With PET-OMAD-S (machine-learned potential), we obtain for B2 RhAl (pressurized to 3 GPa) (remark: without LO-TO splitting) a highest zone-center phonon frequency of 291 cm-1.
Calculations on ScNbH2 (Pmmm) (+2.4% biaxial strain parallel to (100)) with GGA-PBE (remark: without LO-TO splitting) yield a highest zone-center phonon frequency of 1357 cm-1.
With PET-OMAD-S (machine-learned potential), we obtain for Ge3Si3N8 (R-3m) (remark: without LO-TO splitting) a highest zone-center phonon frequency of 899 cm-1.
Calculations on YHF (F-43m) with r2SCAN meta-GGA (remark: without LO-TO splitting) yield a highest zone-center phonon frequency of 969 cm-1.
With GGA-PBEsol, we obtain for MgZn (P-6m2) (remark: without LO-TO splitting) a highest zone-center phonon frequency of 302 cm-1.
With PET-OMAD-S (machine-learned potential), we obtain for InCuSc2O4 (P-6m2) (remark: without LO-TO splitting) a highest zone-center phonon frequency of 712 cm-1.
Calculations on alpha-GeTe (pressurized to 6 GPa) with RPBE (remark: without LO-TO splitting) yield a highest zone-center phonon frequency of 119 cm-1. In experiments on GeTe (R3m) at ambient pressure, the highest zone-centre phonon is 123 cm⁻¹ (Raman).
With vdW-DF-C09, we obtain for CdCl2-type CoCl2 (under uniaxial strain of -1.6% in the [11-20] direction) (remark: without LO-TO splitting) a highest zone-center phonon frequency of 279 cm-1.
With PET-OMat-S (machine-learned potential), we obtain for Sc2InGa3N6 (P31m) (remark: without LO-TO splitting) a highest zone-center phonon frequency of 632 cm-1.
Calculations on half-Heusler MnPtSn (F-43m) (pressurized to 12 GPa) with GGA-PBE (remark: without LO-TO splitting) yield a highest zone-center phonon frequency of 201 cm-1.
Calculations on Ir2Pd (I4/mmm) (under uniaxial strain of -1.5% in the [001] direction) with PET-MAD-S 1.6 (machine-learned potential) (remark: without LO-TO splitting) yield a highest zone-center phonon frequency of 196 cm-1.
With GGA-PBEsol, we obtain for CoCu2 (Fm-3m) (remark: without LO-TO splitting) a highest zone-center phonon frequency of 257 cm-1.